Computed values

1. HCoOCl (P6₃mc, #186), all spins aligned parallel: DFT (PBEsol) largest spin moment on one atom 2.560 μB
2. Mo₄Ti₅ (P-3m1, #164), biaxially strained by -2.4% in the (10-10) plane: r2SCAN meta-GGA (remark: doubtful) energy relative to the unstrained cell 14.17 meV/atom
3. C₅OsSe₅ (C2/c, #15): evGW0@r2SCAN theoretical band gap 2.26 eV
4. Sc8Fe2InGa5 (I4/mmm): r2SCAN meta-GGA formation energy -0.48 eV/atom
5. Cr2Br7Cl (Cm): r2SCAN+rVV10 largest spin moment on one atom 2.827 μB
6. Pt₄Mo (I4/m, #87), biaxially strained by +2.4% in the (001) plane: r2SCAN meta-GGA density of states within about 0.2 eV of the Fermi level 0.872 states/eV per atom, mean in-plane stress, positive in tension 7.675 GPa
7. In₃AgP₂Se₂ (P-4m2, #115): LAK (remark: doubtful: it includes the strain energy of another functional's geometry) formation energy -0.53 eV/atom
8. Mg₂Be₄SeTe₅ (Cm, #8): r2SCAN meta-GGA (remark: doubtful) hole mass (harmonic mean over directions) 0.398 m_e
9. Y2Zn17 (R-3m): r2SCAN meta-GGA lattice constant a 8.867 Å, lattice constant c 12.95 Å, density 7.284 g/cm³, mean distance to the nearest neighbour 2.593 Å, shortest distance from Zn to its first shell of neighbours 2.522 Å, longest distance from Zn to its first shell of neighbours 3.140 Å [experimental value: a = 8.971, c = 13.139 Å (single crystal, single-crystal diffraction)]
10. Al₄GaN₂P₃ (R3m, #160), biaxially strained by +1.6% in the (10-10) plane: BEEF-vdW volume 17.1 Å³/atom
11. Hg₃AuSr₄ (Pmm2, #25): HSE06 hybrid DFT formation energy -0.56 eV/atom
12. TaAs₂ (C2/m, #12), under +1.5% shear between [010] and [001]: mBJ reflectance at 589 nm 48.01 %, refractive index at 589 nm 4.792, extinction coefficient at 589 nm 1.822, refractive index at 193 nm 1.737, extinction coefficient at 193 nm 2.788
13. Cd4Te3Se (P-43m), +1.6% biaxial strain in the (001) plane, other dimensions held: r2SCAN meta-GGA hole mass (harmonic mean over directions) 0.212 m_e, mean in-plane stress, positive in tension 1.367 GPa
14. thoreaulite (SnTa₂O₆), 20 GPa: r2SCAN meta-GGA (remark: doubtful) electron effective mass 3.33 m_e
15. PdSr₃Na (I4mm, #107): DFT (PBEsol) (remark: without LO-TO splitting) highest zone-center phonon 149 cm-1
16. NaKSe (P4/nmm, #129): MACE-MPA-0 (machine-learned potential) (remark: without LO-TO splitting) highest zone-center phonon 199 cm-1
17. 1T-WS₂: revTPSS density of states within about 0.2 eV of the Fermi level 0.387 states/eV per atom, mean Fermi velocity 4.367 10⁵ m/s
18. NbTl₂O₃F (I4mm, #107), ε_[100] = -0.5%, uniaxial: r2SCAN meta-GGA (remark: doubtful) hole mass (harmonic mean over directions) 1.676 m_e
19. Sn₂HgMgO₆ (R3, #146): MACE-MPA-0 (machine-learned potential) elastic constant C44 28.12 GPa, Poisson's ratio (Hill average) 0.342, longitudinal speed of sound in a polycrystal 5.111 km/s, transverse speed of sound in a polycrystal 2.505 km/s, elastic Debye temperature 359.0 K
20. BaPbSn2O6 (Amm2), +1% biaxial strain in the (001) plane, other dimensions held: PET-OMat-S (machine-learned potential) energy relative to the unstrained cell 2.514 meV/atom, mean in-plane stress, positive in tension 2.695 GPa
21. Nd₃GeN (Pm-3m, #221): PET-OMat-S (machine-learned potential) shear modulus (Hill average) 45.28 GPa, Young's modulus (Hill average) 114.2 GPa, elastic constant C11 166.8 GPa, elastic constant C12 35.72 GPa, elastic constant C44 35.21 GPa, Poisson's ratio (Hill average) 0.261
22. CrP₂Se₆ (R3, #146): HSE06 hybrid DFT magnetic moment 0.22 μB/atom
23. SnAg₂BaSe₄ (I-4, #82): r2SCAN meta-GGA density 5.812 g/cm³, mean distance to the nearest neighbour 2.702 Å [experimental value: SnAg2BaSe4 (orthorhombic, I222): density = 5.88 g/cm³ (X-ray density)]
24. TbFe4Au (F-43m): PET-OMat-S (machine-learned potential) (remark: without LO-TO splitting) highest zone-center phonon 258 cm-1
25. AlMnNb₆ (Pm-3, #200): rMS-RPBEl volume 16.7 Å³/atom
26. Kr (P6₃/mmc, #194): DFT-LDA hole mass (harmonic mean over directions) 1.493 m_e
27. Sn₂Cu₅Ni (Pmm2, #25): SevenNet-l3i5 (machine-learned potential) shear modulus (Hill average) 26.41 GPa, Young's modulus (Hill average) 73.67 GPa, Poisson's ratio (Hill average) 0.395, longitudinal speed of sound in a polycrystal 4.108 km/s, transverse speed of sound in a polycrystal 1.711 km/s, elastic Debye temperature 238.4 K
28. RhIrSrO₆ (P-31m, #162): HSE06 hybrid DFT (remark: doubtful: a missing or small moment may come from starting with too little spin, or none) magnetic moment 0.10 μB/atom
29. Y₂Ca₆O (Fm-3m, #225), at the lattice parameters of Ca₆Sc₂O: r2SCAN meta-GGA mean distance to the nearest neighbour 2.728 Å, mean distance from the Y site to its 12 nearest neighbours 3.680 Å
30. ZnCu₂Si₂ (C2/m, #12), biaxially strained by -2% in the (001) plane: HSEsol (remark: doubtful) energy relative to the unstrained cell 7.206 meV/atom
31. VSeTe (P3m1): r2SCAN+rVV10 magnetic moment 0.40 μB/atom
32. ZrHfO₄ (Cmmm, #65), under +0.75% shear between [100] and [001]: DFT (PBEsol) (remark: doubtful) electron effective mass 0.84 m_e